Calculated properties

As measured, unstrained AgInO2 (3-layer polytype, R-3m) has a smallest direct gap of 3.0 eV (powder, diffuse reflectance). At the DSH level, delafossite AgInO2 (-2% [11-20] uniaxial strain) shows a calculated Eg (direct) of 3.262 eV.

At the GGA-PBEsol level, orthorhombic Ta2NbWRu2 (Cmmm, No. 65) (under 15 GPa pressure) shows a softest optical mode frequency at q = 0 (negative if unstable) of 112.2 cm⁻¹.